First-principles data

HgPb₄S₃Se₂ (I4/mmm, tetragonal) by MACE-MPA-0 (machine-learned potential) => lowest zone-center optical phonon frequency (negative if imaginary) -61.64 cm-1
C₈H₁₂O₄ (P-1, triclinic) by vdW-DF-cx (remark: doubtful) => harmonic mean of the directional hole effective masses 2.523 m₀
Ca₂Sn₂Zn (C2/m, monoclinic) by DFT (r2SCAN) => atomic volume 26.4 Å³ per atom
CaHgGe (Pnma) by vdW-DF-C09 => N(E) within ~0.4 eV of E_F 0.249 states/eV per atom
Ba₂GaInO₅ (Cm, monoclinic), +1% (001) biaxial strain by SG4 => computed band gap 1.85 eV
IrNbSi (F-43m, cubic), with the lattice vectors of NbIrGe by DFT (r2SCAN) => B_0 187 GPa
CsP₂TlZn₂ (P-3m1, trigonal) by DFT (r2SCAN) => B_0 43 GPa
AgCo4Ni3 (P3m1) by DFT (r2SCAN) => single-crystal elastic constant C13 104.6 GPa, single-crystal elastic constant C33 329.3 GPa, single-crystal elastic constant C44 52.38 GPa, largest local spin magnetic moment μ_spin 1.950 μ_B, ν_H 0.327, longitudinal sound velocity v_l (polycrystalline) 5.542 km s⁻¹
Cs3ReH6 (Fm-3m) by DFT-LDA => magnetic moment per atom 0.20 μB per atom
HfS₈Si₃ (C2/m, monoclinic) by SevenNet-l3i5 (machine-learned potential) => E_form -0.56 eV/atom
AlPd3 (Pm-3m) by PBEsol+DMFT => maximum PM-phase persistent d-shell moment 0.041 μ_B, maximum short-time (τ = 0) d-shell moment 0.697 μ_B, quasiparticle mass enhancement 1.071
Ir₆MoTi₈W (I4/mmm, tetragonal) by MACE-MPA-0 (machine-learned potential) => lowest zone-center optical phonon frequency (negative if imaginary) 42.80 cm-1
AuBa₄Ni (C2/m, monoclinic) by DFT (PBEsol) (remark: without LO-TO splitting) => ω_max(Γ) 112 cm-1
CdNi₄Y (F-43m, cubic) by LAK => N(E) within ~0.2 eV of E_F 0.624 states/eV per atom
CuLiO₄Sr₂ (P4/mmm, tetragonal) by DFT (PBEsol) => crystal density 4.999 g/cc, mean nearest-neighbour distance 2.061 Å, a-axis length 5.503 Å, cell parameter along the c axis 3.396 Å, mean distance d_avg of the 4 nearest atoms from the Cu site 1.858 Å
Ir5Sn2 (P4/mmm) by DFT (PBEsol) (remark: without LO-TO splitting) => ω_max(Γ) 214 cm-1
2H delafossite AgAlO₂, +2.4% (11-20) biaxial strain, out-of-plane dimension fixed by DD-r2SCANH => computed band gap 2.96 eV [measured: unstrained AgAlO2 (Pna21): band gap 2.83 eV]
AgHSe (Cc) by DFT (PBEsol) => harmonic mean of the directional hole effective masses 0.217 m₀, median of the energy distribution of optical transitions 3.795 eV
Mn₄WZr (F-43m, cubic) by MS2 => atomic volume 12.8 Å³ per atom
Br₂H₆SSe (R3m, rhombohedral), +0.5% (0001) biaxial strain by sX-LDA => computed lowest direct bandgap 5.109 eV
MgMnO₆Te (P312, trigonal), pressurized to 8 GPa by hybrid DFT (HSE06) (remark: not the ground state) => largest local spin magnetic moment μ_spin 2.875 μ_B
3R-CCl₂Lu₂, -2% uniaxial strain parallel to [1-100] by r2SCAN+D3(BJ) => strain energy per atom 4.312 meV per atom, uniaxial normal stress (compression negative) -3.267 GPa
Ni₃Pd (I4/mmm, tetragonal) by MACE-MPA-0 (machine-learned potential) => modulus of rigidity (Hill average) 85.51 GPa, Young's modulus (Voigt–Reuss–Hill average) 223.6 GPa, single-crystal elastic constant C11 263.8 GPa, single-crystal elastic constant C12 159.4 GPa, single-crystal elastic constant C13 157.3 GPa, single-crystal elastic constant C33 264.0 GPa
Ag₃Al₃Ba₂SrY₃ (Imm2, orthorhombic), with the lattice vectors of Ba₂SrY₃Ag₃In₃ by DFT (PBEsol) => N(E) within ~0.4 eV of E_F 0.761 states/eV per atom